First-principles data

With DFT (PBE), we obtain for Li3Al2 (R-3m) a volume of 16.2 Å³ per atom.

With r2SCAN meta-GGA, we obtain for HfZrTi$_2$Ge$_4$Si$_4$ (C222) (+0.75% [010] uniaxial strain) a volume of 16.1 Å³ per atom.

Calculations on V$_8$CO (P4/mmm) (at 6 gigapascals) with PET-OMAD-S (machine-learned potential) yield a volume of 11.6 Å³ per atom.

With PBE+U, we obtain for orthorhombic CsMnSnO4 (No. 33) a volume of 20.8 Å³ per atom.

Calculations on PdCu$_2$ (P$\bar{3}$m1) with DFT (PBEsol) yield a volume of 12.6 Å³ per atom.

Calculations on NaBeSb (P6$_3$/mmc) with r2SCAN meta-GGA yield a volume of 23.1 Å³ per atom. Measurements on NaBeSb (P63/mmc) find a volume of 23.10 Å³/atom (diffraction).

With DFT (PBEsol), we obtain for LaSb$_2$FeO$_6$ (R3) (remark: doubtful) a volume of 14.6 Å³ per atom.

Calculations on Ba$_2$FeNbO$_6$ (P4/mmm) (+2.4% [001] uniaxial strain) with r2SCAN meta-GGA (remark: not the ground state) yield a volume of 13.6 Å³ per atom.

With DFT (PBE), we obtain for PbSb2O6 (R-3m) (at 1.5 GPa) a volume of 13.3 Å³ per atom. In the lab, PbSb2O6 (P-31m) at ambient pressure shows a volume of 14.54 Å³/atom (diffraction).

Calculations on w-BN (P63mc) (+1.2% biaxial strain in the (0001) plane) with PET-OMAD-S (machine-learned potential) yield a volume of 6.0 Å³ per atom. In experiments on unstrained BN (F-43m), the volume is 5.91 Å³/atom (diffraction).

With PET-MAD-S 1.6 (machine-learned potential), we obtain for HfWO$_5$ (Pc) a volume of 13.7 Å³ per atom.

With DFT-LDA, we obtain for Li$_2$PTaO$_6$ (R3) a volume of 9.2 Å³ per atom.

With DFT (PBEsol), we obtain for NaAgB2H8 (P3m1) a volume of 11.1 Å³ per atom.

Calculations on MoGe2 (Pnma) (+1% uniaxial strain along [001]) with SevenNet-0 (machine-learned potential) yield a volume of 16.2 Å³ per atom. Experimentally, unstrained MoGe2 (Pnma) has a volume of 15.65 Å³/atom (diffraction).

Calculations on TlGaSeTe (P4/mbm) with MACE-MPA-0 (machine-learned potential) yield a volume of 30.5 Å³ per atom.

Calculations on Se (P3$_1$21) with r²SCAN+rVV10 yield a volume of 26.9 Å³ per atom. In experiments on it, the volume is 27.10 Å³/atom (diffraction).